Calculated properties

Pb$_4$Ir$_3$WO$_{14}$ in #166 by r2SCAN → calculated band gap E$_g$ 0.0 eV
Rb$_2$KZr$_2$I$_7$ in #15 by HSE06 → calculated band gap E$_g$ 1.0 eV
CaPb$_2$WO$_6$ in #14 by HSE06 → calculated band gap E$_g$ 3.1 eV
Ba$_3$Bi$_2$O$_6$ in #139 by r2SCAN → calculated band gap E$_g$ 0.7 eV
Ca$_3$Y$_4$S$_8$ in #12 by HSE06 → calculated band gap E$_g$ 0.0 eV
gallium chloride in #14 by optB86b-vdW → calculated band gap E$_g$ 3.9 eV
bismuth sulphide in #166 by HSE06+D3 → calculated band gap E$_g$ 1.4 eV; vs measured: Bi2S3 (Pnma): band gap = 1.3 eV (298 K)
Na2Ti2O5 in C2/m by HSE06 → calculated band gap E$_g$ 5.1 eV
CdBe$_7$Ge$_7$SiN$_{16}$ in #1 by r2SCANh → calculated band gap E$_g$ 4.7 eV
CdInGaS4 in I-4 by HSE06 → calculated band gap E$_g$ 2.9 eV; vs measured: CdInGaS4 (phase not stated): band gap = 2.58 eV (single crystal, 20 K, indirect, optical absorption edge)
PbCdZn$_4$BeIn$_8$Se$_{20}$ in #82 by r2SCAN+rVV10 → calculated band gap E$_g$ 0.6 eV
lithium metagermanate in #15 by r2SCAN → calculated band gap E$_g$ 5.4 eV; vs measured: Li2GeO3 (phase not stated): optical gap = 6.0 eV (approximate value, photoluminescence)
Y$_3$Al in #221 by r2SCAN → calculated band gap E$_g$ 0.0 eV
Rb$_3$VSe$_3$S in #62 by r2SCAN+rVV10 → calculated band gap E$_g$ 1.6 eV
Ra$_3$Ba$_{13}$O$_{16}$ in #229 by HSE06 → calculated band gap E$_g$ 3.2 eV
Tl3Y3WO12 in R3 by HSE06 → calculated band gap E$_g$ 3.3 eV
Na$_3$Bi$_2$O$_6$ in #13 by r2SCAN → calculated band gap E$_g$ 0.5 eV
plutonyl(VI) sulfate in #15 by HSE06 → calculated band gap E$_g$ 3.6 eV
Sr10O(AsO4)6 in P-6 by HSE06 → calculated band gap E$_g$ 3.5 eV
PbMgCl$_6$ in #163 by HSE06 → calculated band gap E$_g$ 2.9 eV
MgNbIrZn in F-43m by HSE06 → calculated band gap E$_g$ 1.3 eV
Cu$_{16}$Cd$_8$Sn$_7$MoTe$_{24}$Se$_7$Br in #8 by HSE06 → calculated band gap E$_g$ 0.4 eV
Fe7Rh6 in R-3 by r2SCAN → calculated band gap E$_g$ 0.0 eV
CaYGa$_4$ in #191 by r2SCAN → calculated band gap E$_g$ 0.0 eV
Fe$_2$VAl in #160 by HSE06 → calculated band gap E$_g$ 0.7 eV
beryllium orthosilicate in #2 by r2SCAN → calculated band gap E$_g$ 5.9 eV; vs measured: Be2SiO4 (R-3): band gap = 8.5 eV (single crystal, 300 K, estimate from VUV reflection and luminescence excitation spectra)
SrYMgTaO$_6$ in #4 by HSE06 → calculated band gap E$_g$ 6.0 eV
Zn4PtO6 in Immm by HSE06 → calculated band gap E$_g$ 2.8 eV
CuNbN2 in R-3m by HSE06 → calculated band gap E$_g$ 1.2 eV; vs measured: optical gap = 1.3 eV (optical absorption onset)
tungsten(IV) fluoride in #71 by DD-RSH-CAM with spin-orbit coupling → calculated band gap E$_g$ 4.0 eV
neodymium dititanate pyrochlore by HSE06 (remark: 4f levels left out) → calculated band gap E$_g$ 4.5 eV
(CH$_4$)$_{12}$(CSe$_2$) in #5 by HSE06 → calculated band gap E$_g$ 4.1 eV